How well do first-principles methods describe tetragonal Mo2B (I4/mcm)?

Bulk modulus. Experiment gives 310 GPa (powder, XRD in a diamond anvil cell to 40 GPa). Calculations give 292 GPa with PBE and 305 GPa with r2SCAN.

Lattice constant c. Measurements give 4.735 Å (experimental value quoted from Kiessling). Calculations give 4.699 Å with LDA and 4.755 Å with r2SCAN.